At the GGA-PBEsol level, the (010) face of W<sub>3</sub>Ta (Cmmm, No. 65) (film thickness 9.0 Å) shows a work function of 4.86 eV. According to PBEsol+D3(BJ), a neutral As vacancy (site 2 of 2) in ordered Ga<sub>0.5</sub>Al<sub>0.5</sub>As (C222, No. 21) (24-atom cell, chemical potentials of the pure elements) (remark: doubtful: it includes the strain energy of another functional's geometry) has a formation energy of 3.84 eV. At the GGA-PBE level, Ti2NbAlC2 (P3m1) shows a lattice constant a of 3.108 Å and a lattice constant c of 18.71 Å. According to r²SCAN, a neutral Si-on-Ge antisite in Si2GeN4 (P21/m) (42-atom cell, from the pure elements) (remark: doubtful: it includes the strain energy of another functional's geometry) has a formation energy of -2.57 eV. According to SevenNet-0+D3(BJ) (machine-learned potential), a neutral Cu interstitial in YNbO4 (P21) (24-atom cell, from the pure elements) has a formation energy of 2.79 eV. According to RPBE, the (010) face of CoCdF<sub>4</sub> (Cmmm, No. 65) (film thickness 13.9 Å) has a magnetic moment of 0.50 μB per atom. At the GGA-PBE level, Al<sub>2</sub>Ga<sub>3</sub>As<sub>2</sub>P<sub>3</sub> (Cm, No. 8) (remark: doubtful: the cell isn't fully relaxed) shows a volume of 22.1 Å³ per atom. According to GGA-PBEsol, Heusler TiFe2Sn (Fm-3m) has a density of states within about 0.4 eV of the Fermi level of 0.413 states/eV per atom. In experiments on SnPt (P63/mmc), the formation enthalpy is -117.2 kJ/mol, or -0.6071 eV/atom (298 K, direct calorimetry). At the r²SCAN level, NiAs-type SnPt shows a formation energy of -0.61 eV per atom. At the DFT-LDA level, the (11-20) face of CSi<sub>3</sub> (R3m, No. 160) (film thickness 4.9 Å) shows a density of states within about 0.2 eV of the Fermi level of 0.354 states/eV per atom. Measurements on GaAs (F-43m) find a surface energy of 0.73 J/m² (single crystal, (110) face, indentation bend fracture). According to MACE-MPA-0 (machine-learned potential), the (11-20) surface of wurtzite GaAs (P63mc) (6.1 Å film) has a surface energy of 0.51 J/m². At the rVV10 level, AlCu<sub>2</sub>Co<sub>2</sub> (Imm2, No. 44) shows a calculated band gap of 0.00 eV. According to r²SCAN, the (001) face of Ni<sub>2</sub>Co<sub>3</sub>Si<sub>10</sub> (C2/m, No. 12) (film thickness 8.0 Å) has a work function of 5.15 eV. According to rev-vdW-DF2, a neutral Si vacancy (site 1 of 4) in Ge<sub>11</sub>Si<sub>4</sub>C (Pm, No. 6) (simulation box of 32 atoms) has a density of states within about 0.4 eV of the Fermi level of 0.192 states/eV per atom. In the lab, Hf (P63/mmc) shows a work function of 3.53 eV (thermal work function, thermionic). According to r²SCAN, the (10-10) face of hcp Hf (film thickness 16.6 Å) has a work function of 3.90 eV. According to GGA-PBEsol, the (100) surface of In4GaP5 (Imm2) (6.1 Å film) has an electron affinity of 4.72 eV. According to HSE, NaTlSb2Te4 (P-1) (remark: doubtful: the step to a band edge, which was taken from another method's bands, may not hold here) has a calculated widest gap near the Fermi level of 1.005 eV and a calculated gap between filled and empty levels of 1.005 eV. According to GGA-PBE, the (110) face of WHfTe<sub>8</sub> (P422, No. 89) (film thickness 14.0 Å) has a mean distance to the nearest neighbour of 2.828 Å, a distance between the film's outermost nuclei of 13.45 Å and a shortest distance between two atoms of 2.724 Å. According to r²SCAN, AlGa<sub>3</sub>In<sub>2</sub>Sb<sub>5</sub>As (Cm, No. 8) has a density of 5.324 g/cm³, a mean distance to the nearest neighbour of 2.629 Å, a lattice constant a of 22.72 Å, a lattice constant b of 4.372 Å, a lattice constant c of 7.219 Å and a β of the conventional cell of 90.02 °. At the rev-vdW-DF2 level, the (110) face of CoMnV<sub>2</sub> (P4/mmm, No. 123) (film thickness 8.1 Å) shows a work function of 4.84 eV. At the GGA-PBE level, trigonal W3ReS6Se2 (P3m1) (remark: doubtful: it includes the strain energy of another functional's geometry) shows a formation energy of -0.59 eV per atom. At the PBE+D3(BJ) level, a sheet of MoSeTe (R3m) (2 layers) (remark: doubtful) shows an ionization energy of 5.46 eV. At the r²SCAN level, the (001) face of Ge (P4<sub>3</sub>2<sub>1</sub>2, No. 96) (d<sub>slab</sub> = 9.0 Å, hydrogen termination) shows an ionization energy of 5.32 eV. At the HSE06@PBE level, the (10-10) face of ZnPbSSe (P6<sub>3</sub>mc, No. 186) (film thickness 10.2 Å) shows an electron affinity of 3.85 eV. At the GGA-PBEsol level, Al<sub>5</sub>GaAs<sub>2</sub>P<sub>4</sub> (Pm, No. 6) (remark: doubtful: it includes the strain energy of another functional's geometry) shows an energy of mixing from GaAl5As6 and GaAl5P6 in the Pmm2 structure of 5.208 meV/atom. At the PET-OMAD-S (machine-learned potential) level, In<sub>4</sub>PN<sub>3</sub> (P-43m, No. 215) shows a formation energy of 0.06 eV per atom. At the GGA-PBE level, In (Im-3m) (remark: doubtful) shows a density of states within about 0.4 eV of the Fermi level of 0.511 states/eV per atom. At the GGA-PBEsol level, a neutral Ge vacancy (site 1 of 4) in Sn<sub>5</sub>Ge<sub>7</sub> (C2, No. 5) (supercell of 24 atoms, under tin-rich conditions) (remark: doubtful: the reference from which the result counts may be unsound) shows a formation energy of 1.28 eV. At the r²SCAN level, a Cd-on-Ga substitution (site 1 of 2) in AlGa<sub>2</sub>InO<sub>6</sub> (Cm, No. 8) (1 of 6 replaced) (remark: doubtful: it includes the strain energy of another functional's geometry) shows a substitution energy of 4.69 eV. According to GGA-PBEsol, PtCoSi<sub>2</sub> (Pmc2<sub>1</sub>, No. 26) has a lowest optical phonon at the zone centre (negative if imaginary) of 93.36 cm⁻¹. As measured, Sn (I41/amd) has a mean surface energy of 0.685 J/m² (in Sn vapour, wire stretching). According to GGA-PBE, the (101) face of white tin (Sn) (film thickness 11.3 Å) has a surface energy of 0.38 J/m². According to SevenNet-0 (machine-learned potential), Al<sub>2</sub>FeB<sub>6</sub> (R-3m, No. 166) has a shear modulus (Hill average) of 63.52 GPa, a Young's modulus (Hill average) of 173.9 GPa, an elastic constant C11 of 476.5 GPa, an elastic constant C12 of 258.4 GPa, an elastic constant C13 of 80.80 GPa and an elastic constant C33 of 312.3 GPa.